Computed values

hexagonal Se₂Zr (No. 186), sheet, 2 layers thick
functional: HSE12
theoretical lowest direct band-gap energy E_dir: 2.137 eV
hole effective mass (harmonic mean over directions): 0.200 m_e
observed: bulk Se2Zr (P-3m1): smallest direct gap 1.61 eV

orthorhombic AgScSe₄Zr (No. 74), point defect N_Se (next to 1 Ag, 2 Sc and 1 Zr), 1-in-32 replacement
functional: GGA-PBEsol
substitution energy: 1.02 eV

monoclinic CoSiTi (No. 11)
functional: GGA-PBEsol
volume: 12.6 Å3/atom

cubic CrRh₃ (No. 221), (311) slab, 6.8 Å thick
functional: GGA-PBEsol
electron work function: 4.65 eV

olivine CoO₄P, point defect As_P, 25% As doping
functional: LAK
remark: not the ground state
theoretical widest gap in the density of states around EF: 0.923 eV
theoretical HOMO-LUMO gap: 0.923 eV

tetragonal In₃La₅ (No. 140)
functional: GGA-PBEsol
formation energy: -0.42 eV per atom

ordered UO₂Br₀.₅Cl₀.₅, sheet
functional: r2SCAN meta-GGA
maximum local spin moment: 0.868 Bohr magnetons
alloy formation energy referenced to the corresponding UO₂Br and UO₂Cl sheets: -6.795 meV per atom

VWGeSi3 (P4mm), (110) surface, 11.3 Å film
functional: HSE06 hybrid DFT
remark: doubtful: it includes the strain energy of another functional's geometry
surface formation energy: 2.36 J/m^2

monoclinic Fe₆Ni₂Pt (No. 12), (100) slab, 10.5 Å thick
functional: GGA-PBEsol
magnetic moment per atom: 2.03 μB per atom

tetragonal AlIr₂SrTa (No. 119), (100) slab, 4.2 Å thick
functional: r2SCAN meta-GGA
density of states N(E) averaged over approximately EF ± 0.2 eV: 0.697 states/eV per atom

Hf2CSb (R-3m), Ge substituting for Sb, 1 in 7
functional: HSE06 hybrid DFT
density of states N(E) averaged over approximately EF ± 0.4 eV: 0.417 states/eV per atom

trigonal AgAu₂InSb (No. 156), point defect Ag_Sb×, simulation box of 30 atoms
functional: AM05
density of states N(E) averaged over approximately EF ± 0.4 eV: 0.356 states/eV per atom

Ni₃Pt₄Ta₂, (001) film, thickness ≈ 8 Å, indices referred to the ordered cell, Cu substituted for the outermost Ni
functional: HSE06 hybrid DFT
electron work function: 4.98 eV

trigonal Br₆CrLiRb₂ (No. 164)
functional: vdW-DF-cx
theoretical widest gap in the density of states around EF: 1.439 eV
theoretical HOMO-LUMO gap: 1.439 eV

MnP-type GeNi, (001) slab, 8.6 Å thick
functional: DFT-LDA
density of states N(E) averaged over approximately EF ± 0.2 eV: 0.485 states/eV per atom

Ta3Mo2 (I4/mmm)
functional: GGA-PBEsol
density of states N(E) averaged over approximately EF ± 0.4 eV: 0.881 states/eV per atom

orthorhombic Al₆CoGa₂ (No. 71), (001) slab, 18.7 Å thick
functional: r2SCAN meta-GGA
surface formation energy: 1.00 J/m^2

orthorhombic ordered Cd₀.₅Hg₀.₂₅Zn₀.₂₅Te (No. 38), point defect Cu_Zn, 1-in-4 replacement
functional: MACE-MPA-0 (machine-learned potential)
substitution energy: 0.71 eV

OZr₂, (010) film, ca. 8 Å thick
functional: GGA-PBEsol
lattice parameter a: 3.188 Å
lattice parameter b: 5.124 Å
⟨dNN⟩: 2.219 Å
thickness between the outermost atoms: 7.130 Å

triclinic O₁₂Y₄Zr₃ (No. 2), point defect S_O (site 1 of 6), 1-in-24 replacement
functional: MACE-MPA-0 (machine-learned potential)
substitution energy: 3.64 eV

rhombohedral InTe₈Zr₄ (No. 166), point defect Nᵢ×, simulation box of 26 atoms
functional: r2SCAN meta-GGA
largest atomic shift in the host crystal: 0.705 Å

monoclinic AuCuS₃Se (No. 11), (001) slab, 7.6 Å thick
functional: r2SCAN meta-GGA
theoretical bandgap energy: 0.71 eV

tetragonal As₂MgNi₄ (No. 136), (001) slab, 3.7 Å thick
functional: r2SCAN meta-GGA
density of states N(E) averaged over approximately EF ± 0.2 eV: 0.928 states/eV per atom

BaSr2Cu (R3m), K substituting for Sr (site 2 of 2), 1 in 14
functional: r2SCAN meta-GGA
substitution energy: 0.80 eV